DFT results

According to r²SCAN, GaSe [C2/m] has a r2SCAN electronic dielectric constant of 6.20. As measured, GaSe (phase not stated) has an electronic permittivity of 6.55.
According to r²SCAN, anti-K2NiF4-type Sr₄Sb₂O has a r2SCAN electronic dielectric constant of 7.18.
At the r²SCAN level, LiF shows a r2SCAN electronic dielectric constant of 1.99. Experiment gives it an electronic permittivity of 1.92 (rock salt).
At the r²SCAN level, HfSeBr2 [C2/m] shows a r2SCAN electronic dielectric constant of 5.06.
At the r²SCAN level, Be₂CaN₂ [I4/mcm, no. 140] shows a r2SCAN electronic dielectric constant of 4.79.
At the r²SCAN level, orthorhombic HfCaO₃ shows a r2SCAN electronic dielectric constant of 4.09.
According to r²SCAN, CsHSO₃ [R3m, no. 160] has a r2SCAN electronic dielectric constant of 2.40.
According to r²SCAN, AlPO₄ [I4̄, no. 82] has a r2SCAN electronic dielectric constant of 2.07. Experiment gives AlPO4 (P3221) an electronic permittivity of 2.35 (along c, optical value quoted from Weber's handbook).
At the r²SCAN level, Ca₃SbCl₉ [Pm3̄m, no. 221] shows a r2SCAN electronic dielectric constant of 4.42.
According to r²SCAN, Ga₃AsSe₃ [Cm, no. 8] has a r2SCAN electronic dielectric constant of 7.94.
At the r²SCAN level, BiLaS₃ [Pnma, no. 62] shows a r2SCAN electronic dielectric constant of 10.10.
According to r²SCAN, ThOsO4F4 [F-43m] has a r2SCAN electronic dielectric constant of 1.91.
At the r²SCAN level, CaO₂ [C2/c, no. 15] shows a r2SCAN electronic dielectric constant of 3.19.
According to r²SCAN, PdICl [Pc] has a r2SCAN electronic dielectric constant of 8.60.
According to r²SCAN, AuCsCl₂ [I4/mcm, no. 140] has a r2SCAN electronic dielectric constant of 2.98.
At the r²SCAN level, alpha-V₂O₅ shows a r2SCAN electronic dielectric constant of 5.26. Measurements on it find an electronic permittivity of 4.